[r²SCAN+D3(BJ)] InSbSSe2 in #156: mean atomic volume = 25.3 Å³/atom
[r2SCAN] Ta3NbW2Co2 in #25: computed energy band gap = 0.00 eV
[MACE-MPA-0 (machine-learned potential)] BaHgSi in P63/mmc: arithmetic mean of the Voigt and Reuss shear moduli = 26.24 GPa, Young's modulus E in the Hill approximation = 65.44 GPa, c11 = 89.88 GPa, c12 = 28.08 GPa, c13 = 25.96 GPa, c33 = 57.44 GPa
[MS0] SiO2 in #4, +3% shear strain between [100] and [010]: effective mass of electrons = 0.56 mₑ; vs measured: SiO2 (amorphous): electron mass = 0.5 m_e (film, tunnelling effective mass, thermally grown thin oxide, Fowler-Nordheim tunnelling)
[r²SCAN+rVV10] chloranil (C6Cl4O2), +0.75% biaxial strain in the (001) plane: computed energy band gap = 1.50 eV
[TM] MgPtNiIn in F-43m, at 8 GPa: mean atomic volume = 14.7 Å³/atom
[r2SCAN] B19 TiAu: mean atomic volume = 16.9 Å³/atom; vs measured: TiAu (Pm-3m): volume = 17.23 Å³/atom (diffraction)
[MACE-MPA-0 (machine-learned potential)] NbSe2 in #205 (remark: doubtful: it includes the strain energy of another functional's geometry): energy relative to the 1T phase = 411.7 meV per atom
[PBEsol+D3] Al3BAs3Sb in Amm2, -3% uniaxial strain along [001]: computed Eg (direct) = 0.703 eV
[HSE06] Ta2WSiC4 in #156, +2.25% biaxial strain in the (0001) plane, other dimensions held: average DOS within approximately ±0.2 eV of the Fermi level = 0.381 states/eV per atom
[CHGNet 0.3.0 (machine-learned potential)] Cs4CrGeBr12 in R-3m, -3% uniaxial strain along [0001]: mean atomic volume = 36.0 Å³/atom
[PBEsol] FeCo8 in I4/mmm: c13 = 196.2 GPa, c33 = 323.4 GPa, c44 = 155.1 GPa, largest on-site spin moment = 2.574 Bohr magnetons, Voigt-Reuss-Hill Poisson ratio ν_VRH = 0.301, longitudinal sound velocity vl (polycrystalline) = 6.454 km s⁻¹